HSE06 run on BiPdSe [P213], point defect Ni_Pd, on 1 of 8 sublattice sites finished: substitution energy = 0.6 eV
HSE06 run on wurtz-stannite Cu2MgSiS4, point defect Ti_Cu, on 1 of 8 sublattice sites finished: calculated width of the largest electronic gap close to E_F = 1.400 eV, calculated highest occupied to lowest unoccupied eigenvalue gap = 0.589 eV, cell spin magnetic moment = 3 μB, maximum site-projected spin moment = 1.787 μB [observed: undoped Cu2MgSiS4 (orthorhombic, Pmn21): band gap = 3.2 eV]
SOGGA run on Ir3V [Pm-3m] finished: average DOS within approximately ±0.4 eV of the Fermi level = 0.640 states/eV per atom
r2SCAN run on Au3Sc(100) surface [Pmmn], thickness t = 7.2 Å finished: work function = 4.4 eV
r2SCAN run on L21 Co2FeGe, point defect Pt_Ge, on 1 of 8 sublattice sites finished: average DOS within approximately ±0.4 eV of the Fermi level = 0.343 states/eV per atom, electron spin polarization in an energy window around E_F = -1.18 %, cell spin magnetic moment = 47.29 μB, maximum site-projected spin moment = 3.119 μB
r2SCAN run on SnRh2 [Pnma] finished: volume per atom = 16 Å³/atom [observed: volume = 15.94 Å³/atom (diffraction)]
rev-vdW-DF2 run on ZrNbCN [P3m1] (remark: doubtful: it includes the strain energy of another functional's geometry) finished: formation enthalpy = -1.2 eV per atom
r2SCAN+D3(BJ)-ATM run on NbK2Cl6 [P4/mnc], neutral point defect V_Cl (1-fold site), calculated in a cell of 36 atoms finished: average DOS within approximately ±0.4 eV of the Fermi level = 0.807 states/eV per atom